DFT-r2SCAN predicts that AlIn₂GaAs₄ (space group P-42m, No. 111) (+1.6% [001] uniaxial strain, lateral dimensions fixed) (remark: without LO-TO splitting) has a maximum zone-center phonon frequency (no LO-TO splitting) of 331 1/cm.
PBE+U gives Li4Ag3VO6 (space group R3) a net spin moment of 0.00 μB per atom.
In the lab, Cu (Fm-3m) shows a shear modulus of 44.1 GPa (291 K), a Young's modulus of 125 GPa (fcc), a C11 of 168 GPa (single crystal, 300 K) and a C12 of 121.4 GPa (fcc). DFT (LDA) gives Cu a DOS within ~0.2 eV of E_F of 0.279 states/eV per atom, a mean Fermi speed of 11.48 10⁵ m/s, a G_Hill of 71.25 GPa, a Young's modulus E in the Hill approximation of 191.2 GPa, a c11 of 247.9 GPa and a c12 of 177.8 GPa.
SevenNet-0 (machine-learned potential) predicts that GdRu₂Ge₂ (space group I4/mmm, No. 139) (+1% biaxial strain parallel to (001)) has a mean atomic volume of 18.5 Å^3/atom.
MACE-MPA-0 (machine-learned potential) gives CoZrN2Cl (space group F222) (+3.6% biaxial strain in the (001) plane) (remark: doubtful) a mean atomic volume of 15.2 Å^3/atom.
PET-MAD-S 1.6 (machine-learned potential) gives Pb₂Sn₂S₃Se (space group R3m, No. 160) (shear strain of +3.6% between the [0001] and [1-100] directions) an E_strain of 3.564 meV per atom and a τ of 1.257 GPa.
DFT-PBE predicts that Li₂TaVO₆ (space group R3, No. 146) (at the lattice parameters of Li₂TaNbO₆) has a computed min. direct gap of 2.632 eV.
WC predicts that kagome LuMn₆Sn₆ (under biaxial strain of +2% in the (0001) plane, other dimensions fixed) has a computed energy gap of 0.00 eV.
MACE-MPA-0 (machine-learned potential) predicts that Co2AgAl (space group P-6m2) has a c44 of 40.00 GPa, a ν (Hill average) of 0.336, a polycrystalline longitudinal sound velocity of 5.124 km s⁻¹, an aggregate shear-wave velocity V_S of 2.547 km s⁻¹ and a Debye temperature derived from elastic moduli of 358.5 K.
PET-OMat-S+D3(BJ) (machine-learned potential) predicts that Cu₂InGaO₄ (space group Pnnm, No. 58) has a mean atomic volume of 12.5 Å^3/atom.
In experiments on unstrained CdAs2O6 (P-31m), the volume is 10.91 Å³/atom (293 K, diffraction). DFT-PBEsol gives CdAs₂O₆ (space group P-31m, No. 162) (+0.75% biaxial strain parallel to (0001)) a mean atomic volume of 11.3 Å^3/atom.
SCAN gives CsNaCl₂ (space group Cmcm, No. 63) a hole effective mass (harmonic mean over directions) of 1.510 mₑ.
SevenNet-l3i5 (machine-learned potential) gives Mg₂InAl₃O₈ (space group R-3m, No. 166) a ΔH_f of -2.65 eV per atom.
PBEsol+D3(BJ) predicts that In₃GaP₄ (space group R3m, No. 160) has a hole effective mass (harmonic mean over directions) of 0.158 mₑ.
DFT-PBEsol gives WMoO6 (space group P4cc) a ΔH_f of -2.08 eV per atom.
When unstrained SrTiO3 (Pm-3m) is measured, the density is 5.1 g/cm³. When unstrained SrTiO3 (cubic perovskite, Pm-3m) is measured, a = 3.905 Å (single crystal, XRD). DFT-PBE gives cubic SrTiO₃ (+0.75% [111] uniaxial strain) a lattice parameter along the a axis of 3.937 Å, a ρ of 4.991 g/cm³, a mean distance to the closest neighbouring atom of 2.130 Å, a shortest O–X distance (X in the first shell) of 1.969 Å, a largest O–ligand distance in the first coordination shell of 1.969 Å and a mean strain normal to the load axis of -0.174 %.
PET-OMAD-S (machine-learned potential) predicts that fcc Ba has a total energy with respect to the body-centered cubic phase of -5.09 meV per atom.
DFT-PBE gives SnSi3 (space group P3) (remark: doubtful) a m_e* of 0.29 mₑ.
DFT-PBEsol gives TaO₄ (space group P4/mcc, No. 124) a DOS within ~0.4 eV of E_F of 0.220 states/eV per atom.
DFT-PBE gives MnFeAlSb (space group P2₁, No. 4) a DOS within ~0.2 eV of E_F of 0.777 states/eV per atom, a degree of spin polarisation around E_F of -55.44 % and a maximum site-projected spin moment of 2.383 μB.
GW (G0W0 from PBE) predicts that Li₆PAs (space group P-6m2, No. 187) (+3% biaxial strain parallel to (10-10)) has a computed min. direct gap of 2.417 eV.
LAK predicts that Ti₈CN₃ (space group P2/m, No. 10) (pressurized to 6 GPa) has a DOS within ~0.4 eV of E_F of 0.453 states/eV per atom.
MACE-MPA-0 (machine-learned potential) gives HfZr₂TiSe₈ (space group P-42m, No. 111) (remark: without LO-TO splitting) a maximum zone-center phonon frequency (no LO-TO splitting) of 242 1/cm.
PBEsol0 predicts that PbTiO₃ (space group R3m, No. 160) has a computed min. direct gap of 4.110 eV.
DFT-PBEsol gives FeBC (space group P6₃mc, No. 186) (+1% biaxial strain parallel to (11-20)) a net spin moment of 0.90 μB per atom.
MS2 gives Ga3Al3As2Sb4 (space group Cm) (-2.4% biaxial strain in the (100) plane) a m_e* of 0.14 mₑ.
SCAN gives GaAl₄As₅ (space group Imm2, No. 44) (remark: doubtful: it includes the strain energy of another functional's geometry) a ΔH_f of -0.56 eV per atom.
WC gives Pb₂ZnSe₃ (space group P3m1, No. 156) a m_e* of 0.43 mₑ.
Experiment gives SiC (F-43m) a formation enthalpy of -62.7 kJ/mol (3C, 298 K). SevenNet-l3i5+D3(BJ) (machine-learned potential) predicts that 3C-SiC (space group F-43m, No. 216) has a ΔH_f of -0.32 eV per atom.
rev-vdW-DF2 predicts that Ni₂P₂S₃Se₃ (space group R3, No. 146) has a maximum site-projected spin moment of 0.966 μB.
r²SCAN+D3(BJ) gives WMo₃S₈ (space group Pmm2, No. 25) (-1% biaxial strain parallel to (010)) a lattice parameter along the a axis of 3.138 Å, a b of 12.38 Å, a unit-cell parameter c of 5.434 Å, a ρ of 5.727 g/cm³, a mean distance to the closest neighbouring atom of 2.393 Å and a shortest W–X distance (X in the first shell) of 2.391 Å.
r²SCAN+rVV10 predicts that PbZnSeTe (space group P3m1, No. 156) has a m_e* of 0.32 mₑ.